Calculated properties

* WMoN2 in C2/m: GGA-PBE lattice constant a 12.50 Å, lattice constant b 2.854 Å, lattice constant c 7.581 Å, density 12.61 g/cm³, mean distance to the nearest neighbour 2.173 Å, β of the conventional cell 116.0 °
* ordered MoSeTe0.25S0.75 in Cm, #8, uniaxial strain ε = +3% along [100]: PBE+D3(BJ) lattice constant a 26.88 Å, lattice constant b 3.252 Å, lattice constant c 5.616 Å, density 6.416 g/cm³, mean distance to the nearest neighbour 2.490 Å, shortest distance from Se to its first shell of neighbours 2.520 Å
* ordered Hf0.5Zr0.5Ge0.5Si0.5O4 in I-4, #82, uniaxial strain ε = -0.8% along [001]: GGA-PBEsol lattice constant a 4.797 Å, lattice constant c 10.36 Å, density 6.942 g/cm³, mean distance to the nearest neighbour 1.786 Å, shortest distance from Zr to its first shell of neighbours 2.108 Å, longest distance from Zr to its first shell of neighbours 2.281 Å
* B-Nb2O5 in C2/c, +2% uniaxial strain along [010]: GGA-PBE lattice constant a 12.82 Å, lattice constant b 5.040 Å, lattice constant c 5.599 Å, density 5.021 g/cm³, mean distance to the nearest neighbour 1.866 Å, shortest distance from Nb to its first shell of neighbours 1.804 Å [experiment: Nb2O5 (C2/c): a = 12.73 Å (crystal structure determination, on the paper's own axes); unstrained Nb2O5 (B, C2/c): density = 5.29 g/cm³ (X-ray)]
* ordered Ta0.5Nb0.5W in P2/m, #10, (001)-plane biaxial strain: +2%: GGA-PBEsol lattice constant a 2.842 Å, lattice constant b 4.613 Å, lattice constant c 5.213 Å, density 15.85 g/cm³, mean distance to the nearest neighbour 2.730 Å, shortest distance from W to its first shell of neighbours 2.726 Å
* Ho3Ni4Bi8 in Pbam, #55: GGA-PBE lattice constant a 10.88 Å, lattice constant b 16.60 Å, lattice constant c 4.026 Å
* Zr2HfS6 in I4/mmm, #139, under 6 GPa pressure: r²SCAN lattice constant a 4.340 Å, lattice constant c 18.42 Å, density 5.298 g/cm³, mean distance to the nearest neighbour 2.653 Å, mean distance from the S site to its 4 nearest neighbours 2.658 Å
* ordered W0.5Mo0.5S2 in Pm, #6, (001)-plane biaxial strain: -1.2%: PBE+D3(BJ) lattice constant a 5.616 Å, lattice constant b 3.147 Å, lattice constant c 11.89 Å, density 6.489 g/cm³, mean distance to the nearest neighbour 2.404 Å, shortest distance from W to its first shell of neighbours 2.383 Å
* ordered AlP0.5As0.5 in P3m1, #156, (0001)-plane biaxial strain: +3%: GGA-PBE lattice constant a 4.082 Å, lattice constant c 6.429 Å, density 2.861 g/cm³, mean distance to the nearest neighbour 2.438 Å, shortest distance from As to its first shell of neighbours 2.493 Å, longest distance from As to its first shell of neighbours 2.497 Å
* α-PbO in P4/nmm: r²SCAN+rVV10 lattice constant a 3.991 Å, lattice constant c 4.989 Å, density 9.328 g/cm³, mean distance to the nearest neighbour 2.322 Å [experiment: a = 3.976, c = 5.023 Å (tetragonal), density = 9.14 g/cm³ (litharge)]
* Ga2MnO5 in Cmcm, #63: PBE+U lattice constant a 3.734 Å, lattice constant b 9.884 Å, lattice constant c 9.709 Å
* HfTi3O8 in P2/m, -1% biaxial strain in the (100) plane: LDA lattice constant a 4.661 Å, lattice constant b 2.969 Å, lattice constant c 9.120 Å, density 5.921 g/cm³, mean distance to the nearest neighbour 1.950 Å, shortest distance from O to its first shell of neighbours 1.939 Å